First-principles data

Task: estimate the PET-OMAD-S (machine-learned potential) result for CaGa2P2 (P6_3/mmc, hexagonal) (at 2 GPa).
Answer: volume per atom 20.0 Å³ per atom

Task: estimate the PET-MAD-S 1.6 (machine-learned potential) result for Cd2SO (P4/mmm, tetragonal).
Answer: volume per atom 16.7 Å³ per atom

Task: estimate the CHGNet 0.3.0+D3(BJ) (machine-learned potential) result for ordered Sn0.25Si0.5Ge0.25O2 (P1, triclinic).
Answer: volume per atom 14.1 Å³ per atom

Task: estimate the DFT (PBEsol) result for MgHgZnTe3 (Imm2, orthorhombic) (-2% uniaxial strain along [010]).
Answer: volume per atom 31.5 Å³ per atom

Q: What does PBE+D3(BJ) give for ordered ReSe1.5Te0.5 (P3m1, trigonal)?
A: The volume per atom is 20.3 Å³ per atom.

Task: estimate the GFN1-xTB (tight binding) result for ordered Ga0.5Al0.5P0.75As0.25 (Cm, monoclinic).
Answer: volume per atom 22.0 Å³ per atom

Task: estimate the RPBE result for Ga5AlN6 (Cm).
Answer: volume per atom 11.9 Å³ per atom

Task: estimate the DFT (PBEsol) result for wurtzite zinc(II) oxide (P6_3mc, hexagonal) (-1.5% biaxial strain in the (0001) plane).
Answer: volume per atom 11.6 Å³ per atom
As measured, unstrained ZnO (P63mc) has a volume of 11.90 Å³/atom (293 K, diffraction).

Q: What does r2SCAN+D3(BJ) give for K2SrH2Cl2 (P4/mmm, tetragonal) (at 4 GPa)?
A: The volume per atom is 23.9 Å³ per atom.

Task: estimate the DFT (PBE) result for simple cubic silicon.
Answer: volume per atom 16.2 Å³ per atom
When Si (Fd-3m) is measured, the volume is 20.02 Å³/atom (diffraction).

Task: estimate the DFT (PBEsol) result for Ti3AlC2 (P63/mmc) (+0.75% biaxial strain in the (0001) plane).
Answer: volume per atom 12.6 Å³ per atom

Task: estimate the DFT (PBEsol) result for ordered Hf0.4Zr0.6N (C2/m, monoclinic) (+2.4% biaxial strain in the (010) plane).
Answer: volume per atom 12.0 Å³ per atom

Q: What does CHGNet 0.3.0 (machine-learned potential) give for hcp hafnium (at 3 GPa)?
A: The volume per atom is 21.7 Å³ per atom.
In experiments on Hf (P63/mmc) at ambient pressure, the volume is 22.38 Å³/atom (diffraction).

Task: estimate the DFT (PBEsol) result for cadmium pyroantimonate (Fd-3m, cubic) (+3% uniaxial strain along [001]).
Answer: volume per atom 12.7 Å³ per atom

Q: What does DFT (PBEsol) give for Sc2GeSiO7 (Cm)?
A: The volume per atom is 11.9 Å³ per atom.

Task: estimate the SevenNet-l3i5 (machine-learned potential) result for NaAgO (F-43m, cubic).
Answer: volume per atom 15.5 Å³ per atom
Experiment gives NaAgO (I-4m2) a volume of 17.37 Å³/atom (diffraction).

Task: estimate the SevenNet-0 (machine-learned potential) result for Pb2HfNbO6 (P4mm, tetragonal) (at 10 GPa).
Answer: volume per atom 13.4 Å³ per atom

Q: What does DFT-LDA give for zincblende zinc(II) sulfide (F-43m, cubic) (-1.2% biaxial strain in the (001) plane)?
A: The volume per atom is 18.4 Å³ per atom.
Experimentally, unstrained ZnS (F-43m) has a volume of 19.78 Å³/atom (diffraction).

Q: What does rev-vdW-DF2 give for Ru2GeSi (Fm-3m)?
A: The volume per atom is 13.4 Å³ per atom.

Q: What does PET-MAD-S 1.6 (machine-learned potential) give for CaPbAl4Te8 (P422)?
A: The volume per atom is 32.3 Å³ per atom.

Task: estimate the DFT (PBEsol) result for Ti3Nb2N5 (R-3m) (+1.6% biaxial strain in the (10-10) plane).
Answer: volume per atom 10.0 Å³ per atom

Task: estimate the DFT-LDA result for Fe2CoNi (Pmmm, orthorhombic) (-2% biaxial strain in the (001) plane).
Answer: volume per atom 9.7 Å³ per atom

Q: What does rSCAN give for rocksalt lead(II) selenide (Fm-3m, cubic)?
A: The volume per atom is 29.4 Å³ per atom.
Experimentally, it has a volume of 28.71 Å³/atom (diffraction).

Task: estimate the GFN1-xTB (tight binding) result for NbWS4 (Cm) (-4.5% uniaxial strain along [010]).
Answer: volume per atom 15.8 Å³ per atom

Q: What does DFT-LDA give for NbMo2PtS8 (P-6m2)?
A: The volume per atom is 17.3 Å³ per atom.

Q: What does DFT (PBEsol) give for niobium(IV) carbide (F-43m, cubic)?
A: The volume per atom is 13.8 Å³ per atom.
In the lab, NbC (Fm-3m) shows a volume of 11.16 Å³/atom (diffraction).

Task: estimate the Stillinger-Weber (force field) result for ordered Cd0.25Hg0.25Zn0.5Te (Cm, monoclinic).
Answer: volume per atom 31.0 Å³ per atom

Q: What does DFT (r2SCAN) give for ordered Hf0.75Zr0.25O2 (Pmm2, orthorhombic) (at 6 GPa)?
A: The volume per atom is 10.8 Å³ per atom.

Task: estimate the DFT-LDA result for ordered CdS0.5Se0.5 (P4/mmm, tetragonal) (at 6 GPa).
Answer: volume per atom 19.2 Å³ per atom

Q: What does SevenNet-l3i5 (machine-learned potential) give for Na3TaNb2O9 (P-3m1) (+3% biaxial strain in the (0001) plane)?
A: The volume per atom is 13.2 Å³ per atom.

Q: What does DFT (r2SCAN) give for B2 NiGa (Pm-3m)?
A: The volume per atom is 11.9 Å³ per atom.
Measurements on it find a volume of 12.09 Å³/atom (diffraction).

Q: What does PET-OMat-S (machine-learned potential) give for ZnWF6 (R-3)?
A: The volume per atom is 14.9 Å³ per atom.